With r2SCAN, we obtain for hexagonal molybdenum mononitride (P-6m2, #187) a shear modulus of 224 GPa and a Young's modulus (Y) of 560 GPa. As measured, MoN (P63mc) has a shear modulus of 190 GPa (ultrasonic sound velocities).
Calculations on the (111) surface of Sc15Sb17S48 (P1) with r2SCAN (remark: perhaps lowered by a distortion) yield an E_surf of 0.49 J/m².
Calculations on CrWO4 (P-1) with HSE06 yield an average volume per atom of 10.3 Å^3/atom.
With r2SCAN, we obtain for a (110) slab of spinel disodium molybdate an E_surf of 0.64 J/m².
Calculations on Sc2S3 (C2/m) with r2SCAN yield a shear modulus of 39 GPa and a Young's modulus (Y) of 96 GPa.
With r2SCAN+rVV10, we obtain for orthorhombic In4Sb3P (Pmm2, #25) a shear modulus of 24 GPa and a Young's modulus (Y) of 63 GPa.
With r2SCAN, we obtain for the (0001) surface of ScOsGe (P-62m) an E_surf of 2.17 J/m².
Calculations on orthorhombic WMoB4 (Pmmn, #59) with r2SCAN yield a D_calc of 9.38 g/cc, a signed distance to the hull of all other phases (positive above) of 52 meV atom⁻¹, a cohesive energy of the solid of 6.75 eV/atom and a Fermi-level density of states of 0.11 per eV per atom.
With r2SCAN+U, we obtain for monoclinic cadmium metavanadate (C2/m, #12) an average volume per atom of 13.6 Å^3/atom. Experiment gives CdV2O6 (C2/m) a volume of 12.01 Å³/atom (diffraction).
Calculations on tetragonal La3YSi8 (P-4m2, #115) with r2SCAN yield a D_calc of 4.76 g/cc, a signed distance to the hull of all other phases (positive above) of 26 meV atom⁻¹, a cohesive energy of the solid of 5.10 eV/atom and a Fermi-level density of states of 0.45 per eV per atom.
Calculations on monoclinic Mg7BeSi16O40 (P2, #3) with r2SCAN, of the electrons alone, at long wavelengths yield a refr. index of 1.489 and a double refraction of 0.031.
With r2SCAN+U, we obtain for CsTi2V3O12 (R-3c) a formation energy of -2.69 eV/atom.
With r2SCAN+rVV10, we obtain for orthorhombic BiSbS3 (Pnma, #62) a formation energy of -0.39 eV/atom.
With r2SCAN, we obtain for a (001) slab of tetragonal LiCu5V2S8 (P-42m, #111) an E_surf of 0.30 J/m².
With r2SCANh, we obtain for NiVO3 (P-1) a formation energy of -2.23 eV/atom.
Calculations on orthorhombic BaFeN3 (Cmcm, #63) with PBEsol yield a D_calc of 4.72 g/cc, a signed distance to the hull of all other phases (positive above) of 115 meV atom⁻¹ and a Fermi-level density of states of 0.20 per eV per atom.
With r2SCAN, we obtain for LiC6 (P6/mmm) a r2SCAN electron-phonon resistivity at room temperature in the lowest-resistivity direction of 2.31 μΩ-cm, a r2SCAN electrical resistivity anisotropy ratio (max/min) of 7.68, a r2SCAN electron-phonon resistivity at 77 K in the Ziman approximation of 0.20 μΩ-cm, a phonon-limited (1/ρ)(dρ/dT) at room temperature from r2SCAN of 0.673 % per K, a τ_Drude (300 K, r2SCAN) of 43.2 fs and a ħω_p (r²SCAN) of 5.90 eV. Measurements on it find a plasma energy of 5.5 eV (in the basal plane, optical reflectance).
With r2SCAN, we obtain for tetragonal ZrNbN (P4/mmm, #123) a bulk modulus B0 of 217 GPa.
Calculations on In2Se (P-3m1) with optB86b-vdW yield a magnetic moment per atom of 0.00 μB/atom.
Calculations on a (210) slab of orthorhombic BaSnGe (Pnma, #62) with r2SCAN yield an E_surf of 0.41 J/m².
Calculations on cubic InPF6 (Pa-3, #205) with HSE06 yield a calculated band-gap energy of 6.05 eV.
With r2SCAN+DMFT at 600 K with a fixed double counting, we obtain for tetragonal K5Fe8Te10 (I4/m, #87) (double counting: fixed, bands: r2scan, kelvin: 600) a resistivity change with the assumed scattering rate scaled by 0.1 of 1 %, a thermoelectric power factor S²σ of the paramagnetic phase at 600 K from DMFT of 2.3 μW/(cm K²) and a κel (DMFT, PM phase, T = 600 K) of 1.8 W m⁻¹ K⁻¹.
With r2SCAN, we obtain for a (110) slab of monoclinic Li3Sr3La5O12 (Pm, #6) an E_surf of 0.93 J/m².
Calculations on monoclinic Zr3OS5 (Cm, #8) with r2SCAN+rVV10 yield a formation energy of -2.05 eV/atom.
With r2SCAN, we obtain for cubic CsCu3Se3 (Pm-3n, #223) an average volume per atom of 22.7 Å^3/atom.
Calculations on monoclinic aluminum(III) oxide (Cm, #8) with r2SCAN yield an average volume per atom of 10.0 Å^3/atom. When Al2O3 (R-3c) is measured, the volume is 8.47 Å³/atom (300 K, diffraction).
Calculations on tetragonal Sr10Au5Bi2Sb3 (I4/mmm, #139) (temperature: 600, bands: hse06, carriers: electrons, doping: 19) with strained cells' stresses (r2SCAN+rVV10) yield a P-wave modulus (AMSET input) of 75 GPa.
With r2SCAN+DMFT at 600 K with J = 0.8 eV and a fixed double counting, paramagnetic, with an assumed rate for phonons, we obtain for orthorhombic VPd2 (Immm, #71) (j: 0.8, double counting: fixed, bands: r2scan, kelvin: 600) (remark: with mostly assumed scattering) a ρ (paramagnetic, DMFT, T = 600 K) of 46 μΩ-cm and a DMFT thermopower in the paramagnetic state at 600 K of 0.0 μV/K.
Calculations on triclinic Li3MgSbO5 (P-1, #2) with r2SCAN yield an average volume per atom of 9.4 Å^3/atom.
Calculations on orthorhombic CuZn2As2O6 (Pbam, #55) (temperature: 300) with Boltzmann equation in r2SCAN+U yield a mean phonon Γ/ω (r2SCAN+U, 300 K) of 4.8 % and a fraction of the lattice thermal conductivity from wave-like tunneling at room temperature in r2SCAN with a Hubbard U correction of 27 %.
Calculations on melilite-type La2Be2GeO7 with HSE06 yield a calculated direct band gap of 6.01 eV, a calculated band gap with SOC of 5.99 eV, a D_calc of 5.48 g/cc and a signed distance to the hull of all other phases (positive above) of -21 meV atom⁻¹.
With HSE06, we obtain for triclinic AgGaSi2AsP3 (P1, #1) (temperature: 300, grain: 50) a c-axis lattice thermal conductivity at room temperature from the Boltzmann transport equation with HSE06 of 13.05 W m⁻¹ K⁻¹ and a ratio of polycrystalline to single-crystal lattice thermal conductivity for 50 nm grains at room temperature in HSE06 of 25 %.